First-principles data

Ni$_{7}$Ge$_{2}$Si$_{2}$ in P3m1, trigonal, at 6 GPa
functional: DFT-PBEsol
mean atomic volume: 11.3 Å^3/atom

InGaN$_{2}$ in Pmn2$_{1}$, orthorhombic, -2% biaxial strain in the (001) plane
functional: DFT-PBE
mean atomic volume: 13.4 Å^3/atom

GeSb2SeTe3 in R3m, -2.4% uniaxial strain along [0001]
functional: PET-MAD-S 1.6 (machine-learned potential)
mean atomic volume: 28.3 Å^3/atom

HfZrGe2O8 in Cm
functional: SevenNet-l3i5 (machine-learned potential)
mean atomic volume: 13.1 Å^3/atom

Cd$_{2}$SeTe in P3m1, trigonal, +0.8% biaxial strain in the (0001) plane
functional: PBE+D3(BJ)
mean atomic volume: 32.0 Å^3/atom

SnGeS$_{2}$ in Cmc2$_{1}$, orthorhombic
functional: rev-vdW-DF2
mean atomic volume: 23.2 Å^3/atom

α-CsSnI$_{3}$ in Pm$\bar{3}$m, cubic, +0.8% uniaxial strain along [001]
functional: PW91
mean atomic volume: 50.2 Å^3/atom
experimental value: unstrained CsSnI3 (Pnma): volume = 43.59 Å³/atom (300 K, diffraction)

Te$_{4}$Se$_{5}$ in P1, triclinic, P1 order with 67% unlike pairs
functional: DFT-PBEsol
mean atomic volume: 27.7 Å^3/atom